{"formula": "trigonal Br6KPbTl", "sg": "P312", "xc": "r²SCAN", "remark": "without LO-TO splitting", "highest-frequency Γ mode without LO–TO splitting [1/cm]": 144}
{"formula": "orthorhombic CdO3Sr2", "sg": "Imm2", "case": "(001) biaxial strain, ε = +0.8%", "xc": "SevenNet-l3i5 (machine-learned potential)", "remark": "without LO-TO splitting", "highest-frequency Γ mode without LO–TO splitting [1/cm]": 426}
{"formula": "Ni2Au", "sg": "I4/mmm", "xc": "PET-OMat-S (machine-learned potential)", "remark": "without LO-TO splitting", "highest-frequency Γ mode without LO–TO splitting [1/cm]": 237}
{"formula": "tetragonal ordered Mg0.75Cd0.25Te", "sg": "P-4m2", "xc": "PBEsol+SOC", "remark": "without LO-TO splitting", "highest-frequency Γ mode without LO–TO splitting [1/cm]": 277}
{"formula": "2H-S2Ta", "case": "(0001) biaxial strain, ε∥ = +3%, ε⊥ = 0", "xc": "r2SCAN+D3(BJ)", "remark": "without LO-TO splitting", "highest-frequency Γ mode without LO–TO splitting [1/cm]": 398, "experiment": "unstrained S2Ta (2H, P63/mmc): highest zone-centre phonon = 404 cm⁻¹ (single crystal, 300 K, Raman spectroscopy)"}
{"formula": "monoclinic Cd3SSeTe", "sg": "Cm", "xc": "Stillinger-Weber (force field)", "remark": "without LO-TO splitting", "highest-frequency Γ mode without LO–TO splitting [1/cm]": 354}
{"formula": "Ge8SiC", "sg": "Imm2", "case": "-3.6% biaxial strain in the (001) plane, other dimensions held", "xc": "PET-OMAD-S (machine-learned potential)", "remark": "without LO-TO splitting", "highest-frequency Γ mode without LO–TO splitting [1/cm]": 548}
{"formula": "monoclinic BrCl2Cs4H", "sg": "P2/m", "xc": "r²SCAN", "remark": "without LO-TO splitting", "highest-frequency Γ mode without LO–TO splitting [1/cm]": 419}
{"formula": "orthorhombic Ba2CuNi", "sg": "Amm2", "xc": "MACE-MPA-0 (machine-learned potential)", "remark": "doubtful: it relaxed to a cell whose proportions differ from the given one's by over 8%; without LO-TO splitting", "highest-frequency Γ mode without LO–TO splitting [1/cm]": 190}
{"formula": "hexagonal Te2Ti", "sg": "P63mc", "case": "(0001) biaxial strain, ε = +4.5%", "xc": "HSE06+D3(BJ)", "remark": "without LO-TO splitting", "highest-frequency Γ mode without LO–TO splitting [1/cm]": 287}
{"formula": "CdHg3S4", "sg": "R3m", "case": "at 0.5 GPa", "xc": "r²SCAN", "remark": "without LO-TO splitting", "highest-frequency Γ mode without LO–TO splitting [1/cm]": 291}
{"formula": "orthorhombic Mo2PtRh", "sg": "Pmmm", "xc": "PET-OMAD-S (machine-learned potential)", "remark": "without LO-TO splitting", "highest-frequency Γ mode without LO–TO splitting [1/cm]": 219}
{"formula": "wurtzite MgTe", "sg": "P63mc", "xc": "HSE06", "remark": "without LO-TO splitting", "highest-frequency Γ mode without LO–TO splitting [1/cm]": 264}
{"formula": "Au2HgGeS2Se2", "sg": "C2", "xc": "PET-OMat-S+D3(BJ) (machine-learned potential)", "remark": "without LO-TO splitting", "highest-frequency Γ mode without LO–TO splitting [1/cm]": 374}
{"formula": "MgPt2Al", "sg": "P4/mmm", "case": "on the lattice of MgAu2Al", "xc": "PBEsol", "remark": "without LO-TO splitting", "highest-frequency Γ mode without LO–TO splitting [1/cm]": 261}
{"formula": "InGa3SbAs3", "sg": "Amm2", "xc": "r²SCAN", "remark": "without LO-TO splitting", "highest-frequency Γ mode without LO–TO splitting [1/cm]": 251}
{"formula": "rhombohedral AgCs3K2Sb2", "sg": "R-3m", "xc": "PBEsol", "remark": "without LO-TO splitting", "highest-frequency Γ mode without LO–TO splitting [1/cm]": 183}
{"formula": "tetragonal Ag9Li", "sg": "P4/mmm", "xc": "PBEsol", "remark": "without LO-TO splitting", "highest-frequency Γ mode without LO–TO splitting [1/cm]": 352}
{"formula": "Co2HfGe2", "sg": "I4/mmm", "xc": "HSE06", "remark": "without LO-TO splitting", "highest-frequency Γ mode without LO–TO splitting [1/cm]": 349}
{"formula": "beta-O2Pb", "sg": "P42/mnm", "xc": "vdW-DF3-opt1", "remark": "without LO-TO splitting", "highest-frequency Γ mode without LO–TO splitting [1/cm]": 609, "experiment": "highest zone-centre phonon = 653 cm⁻¹ (Raman)"}
{"formula": "orthorhombic CSi2Sn", "sg": "Fmm2", "xc": "PET-MAD-S 1.6 (machine-learned potential)", "remark": "without LO-TO splitting", "highest-frequency Γ mode without LO–TO splitting [1/cm]": 666}
{"formula": "monoclinic Al3AsGaN3", "sg": "Pm", "xc": "PET-OMat-S (machine-learned potential)", "remark": "without LO-TO splitting", "highest-frequency Γ mode without LO–TO splitting [1/cm]": 714}
{"formula": "hexagonal Hf2S", "sg": "P63/mmc", "xc": "PET-OMAD-S (machine-learned potential)", "remark": "without LO-TO splitting", "highest-frequency Γ mode without LO–TO splitting [1/cm]": 319}
{"formula": "monoclinic Ge2P6SiZn3", "sg": "C2", "xc": "PBEsol", "remark": "without LO-TO splitting", "highest-frequency Γ mode without LO–TO splitting [1/cm]": 468}
{"formula": "open-framework Si (Si24)", "case": "-1.6% strain applied along the [010] axis", "xc": "spline MEAM (force field)", "remark": "without LO-TO splitting", "highest-frequency Γ mode without LO–TO splitting [1/cm]": 650, "experiment": "unstrained Si (Fd-3m): highest zone-centre phonon = 521 cm⁻¹ (at room temperature, by Raman spectroscopy)"}
{"formula": "Mg2EuAs2", "sg": "P-3m1", "case": "-0.5% biaxial strain in the (0001) plane", "xc": "CHGNet 0.3.0 (machine-learned potential)", "remark": "without LO-TO splitting", "highest-frequency Γ mode without LO–TO splitting [1/cm]": 230}
{"formula": "SrZnB2O5", "sg": "C2", "xc": "SevenNet-0+D3(BJ) (machine-learned potential)", "remark": "without LO-TO splitting", "highest-frequency Γ mode without LO–TO splitting [1/cm]": 1317}
{"formula": "trigonal HfMo3S7Te", "sg": "P3m1", "xc": "r2SCAN+D3(BJ)", "remark": "without LO-TO splitting", "highest-frequency Γ mode without LO–TO splitting [1/cm]": 449}
{"formula": "hexagonal BeNaP", "sg": "P-6m2", "xc": "AM05", "remark": "without LO-TO splitting", "highest-frequency Γ mode without LO–TO splitting [1/cm]": 657}
{"formula": "tetragonal Nb2Si", "sg": "I4/mcm", "xc": "HSE06", "remark": "without LO-TO splitting", "highest-frequency Γ mode without LO–TO splitting [1/cm]": 428}
{"formula": "rhombohedral CaCu2Sn", "sg": "R-3m", "xc": "PBEsol", "remark": "without LO-TO splitting", "highest-frequency Γ mode without LO–TO splitting [1/cm]": 209}
{"formula": "tetragonal BeGeLi2Se4", "sg": "I-4", "case": "in the unit cell of Li2BeSiSe4", "xc": "r²SCAN", "remark": "without LO-TO splitting", "highest-frequency Γ mode without LO–TO splitting [1/cm]": 494}